DFT results

Compound & Symmetry & System & Method & Remark & Result & lab value \\
\hline
AgCo & P$\bar{3}$m1 & - & r2SCAN+rVV10 & - & average DOS within approximately ±0.2 eV of the Fermi level 0.526 states/eV per atom; mean magnitude of the group velocity on the Fermi surface 5.171 10⁵ m/s; DOS spin polarization near E$_{F}$ -48.77 %; highest spin moment of any atom 2.029 μB & - \\
O$_{3}$PbSn & C2/c & neutral lead-on-tin antisite defect (PbSn) (site 1 of 2), 40 atoms per supercell & HSE06 & - & computed maximum gap around the Fermi energy 2.438 eV; computed gap between the highest occupied and lowest unoccupied levels 2.438 eV & undoped O3PbSn (Fd-3m): band gap = 2.8 eV (powder, UV-vis diffuse reflectance) \\
RhLiRb2Br6 & P-3m1 & (10-10)-oriented surface, thickness t = 18.9 Å & GGA-PBEsol & - & specific surface energy 0.10 J/m^2 & - \\
TaMo2Si6 & C2/m & - & HSE06 & doubtful: it includes the strain energy of another functional's geometry & E$_{form}$ -0.48 eV per atom & - \\
CuNiSrZn & R3m & - & MVS & - & average DOS within approximately ±0.4 eV of the Fermi level 0.490 states/eV per atom & - \\
NbWS3Se & - & neutral Se-on-S antisite (site 2 of 3) in a sheet, 36-atom cell, from the pure elements & GGA-PBEsol & - & formation energy E$_{f}$ 0.45 eV & - \\
CdSn4Te5 & I4/mmm & neutral Te vacancy (next to 1 Cd and 5 Sn), 50-atom cell & GGA-PBEsol & - & average DOS within approximately ±0.4 eV of the Fermi level 0.218 states/eV per atom & - \\
Ni$_{4}$Si$_{2}$Zr$_{3}$ & P31m & neutral zirconium monovacancy (VZr), 27 atoms per supercell & GGA-PBEsol & - & average DOS within approximately ±0.4 eV of the Fermi level 0.780 states/eV per atom & - \\
2H delafossite AgAlO$_{2}$ & - & selenium-for-aluminum substitution (SeAl), site fraction 1/8 & HSE06 & - & computed maximum gap around the Fermi energy 2.004 eV; computed gap between the highest occupied and lowest unoccupied levels 0.000 eV & undoped AgAlO2 (orthorhombic β, Pna21): band gap = 2.95 eV \\
IrPd$_{3}$Pt$_{4}$ & C2/m & neutral palladium-on-iridium antisite defect (PdIr), pure-element reservoirs, 32-atom supercell & PET-MAD-S 1.6 (machine-learned potential) & - & formation energy E$_{f}$ -0.51 eV & - \\
FeLa$_{2}$RuSi$_{4}$ & Amm2 & neutral ruthenium-on-iron antisite defect (RuFe), pure-element reservoirs, 32-atom supercell & OFR2 & doubtful: it includes the strain energy of another functional's geometry & formation energy E$_{f}$ -0.80 eV & - \\
Ag$_{3}$In & C2/m & zinc-for-indium substitution (ZnIn), site fraction 1/8 & HSE06 & - & substitution energy 0.18 eV & - \\
Hf$_{3}$S$_{2}$SeTe$_{3}$ & R3 & - & rVV10 & without LO-TO splitting & maximum zone-center phonon frequency (no LO-TO splitting) 265 cm⁻¹ & - \\
AsTi$_{2}$ & P31m & neutral arsenic monovacancy (VAs) (site 2 of 2), 54 atoms per supercell & r²SCAN & - & avg. 1NN radial relaxation around the defect (+ outward, − inward) -0.090 Å; maximum host-atom displacement 0.444 Å & - \\
Mg$_{2}$OS & Pmmn & neutral native magnesium interstitial (Mg$_{\mathrm{i}}$), 32 atoms per supercell & OFR2 & doubtful: the moment doesn't fit the electron count, so bands are partly filled on this k-mesh & cell spin magnetic moment 0.741 μB; highest spin moment of any atom 0.112 μB & - \\
FeGeNi$_{6}$ & P4/mmm & neutral nickel-on-germanium antisite defect (NiGe), 32 atoms per supercell & r²SCAN & - & average DOS within approximately ±0.4 eV of the Fermi level 0.679 states/eV per atom; DOS spin polarization near E$_{F}$ -52.96 %; cell spin magnetic moment 26.74 μB; highest spin moment of any atom 3.228 μB & - \\